First-principles data

| formula | space group | case | functional | remark | magnetic moment per atom [μB per atom] | expt. |
|---|---|---|---|---|---|---|
| Mg3Co5O8 | P3m1 | - | DFT-PBEsol | not the ground state | 0.92 | - |
| post-perovskite IrCaO3 | - | +1.6% biaxial strain in the (001) plane | PW91 | - | 0.10 | unstrained IrCaO3 (Cmcm): saturation moment per atom = 0.008 μB (polycrystal, 5 K, SQUID magnetometry) |
| CrVO4 | Cmcm | on the lattice of CrPO4 | DFT-PBEsol | - | 0.50 | - |
| AlGaNi6 | P4/mmm | at 1.5 GPa | DFT-r2SCAN | - | 0.22 | - |
| Ni2ZnO4 | I41/a | - | HSEsol | - | 0.29 | - |
| ScYCe2O6 | P3m1 | at 8 GPa | LDA (VWN) | - | 0.20 | - |
| CrYBaO4 | Pnma | - | PBE+U | - | 0.00 | - |
| HfNbTi2O8 | Cmm2 | at 5 GPa | DFT-PBEsol | - | 0.06 | - |
| Ni2Na2Si2O7 | Ama2 | - | DFT-r2SCAN | - | 0.31 | - |
| CoCu3 | R-3m | -3% biaxial strain in the (11-20) plane | vdW-DF2 | - | 0.40 | - |
| Ni3SeO6 | R3 | +1% biaxial strain in the (10-10) plane | DFT-r2SCAN | not the ground state | 0.60 | - |
| ReWS4 | P-6m2 | - | DFT (LDA) | doubtful: the run may have ended in a false, metastable or unconverged electronic or spin state | 0.04 | - |
| C14 Laves phase Fe2Nb | P6_3/mmc | -1.5% biaxial strain in the (0001) plane | DFT (LDA) | doubtful | 0.14 | - |
| SnVCaO5 | C2/c | - | DFT-r2SCAN | - | 0.12 | - |
| CdMnCl4 | - | sheet, +3.6% biaxial strain in its plane | DFT-HSE06 | - | 0.83 | - |
| Co | I-43m | - | DFT-PBE | - | 1.71 | Co (hcp, P63/mmc): saturation moment per atom = 1.715 μB (0 K) |
| Cr2VNb4N7 | C2/m | - | vdW-DF-cx | doubtful | 0.22 | - |
| KFeTe2 | C2/c | - | DFT-r2SCAN | - | 0.00 | - |
| MnAs | Pnma | - | DFT-PBEsol | - | 0.79 | MnAs (phase not stated): saturation moment per atom = 1.7 μB (low-temperature saturation value) |
| SnCoCu2Se4 | Fmm2 | +3% uniaxial strain along [001], other dimensions held | DFT-PBEsol | - | 0.00 | - |
| α′-FeCo | - | - | RPBE | - | 2.28 | saturation moment per atom = 2.35 μB (CuZn type, 0 K, ordered state) |
| Ni6FeMn | P4/mmm | - | DFT-PBE | - | 1.23 | - |
| Ru2LaKO6 | P4/mmm | -1% biaxial strain in the (100) plane | DFT-PBEsol | doubtful | 0.00 | - |
| SnMnCu2Se4 | Pmm2 | - | DFT-PBEsol | - | 0.55 | - |
| SnVS4 | P2/m | +3% biaxial strain in the (100) plane, other dimensions held | PBE+D3(BJ) | - | 0.13 | - |
| FeTe | P6_3/mmc | on the lattice of MnTe | DFT-PBEsol | - | 0.00 | - |
| β-Fe2PO5 | I41/amd | at 2.5 GPa | DFT-PBEsol | - | 0.00 | - |
| NiAs-type MnSe | - | -2% biaxial strain in the (0001) plane | DFT-PBE | - | 0.00 | - |
| Ni4FeMn3 | P4/mmm | +1% biaxial strain in the (001) plane | DFT-PBEsol | - | 2.04 | - |
| Fe2Mn | Cmmm | +1.5% biaxial strain in the (001) plane, other dimensions held | DFT-PBE | - | 1.78 | - |
| MnY4O7 | C2/m | - | PBE+U | - | 0.00 | - |
| AuTi | Pm-3m | on the lattice of TiFe | DFT-PBEsol | - | 0.00 | - |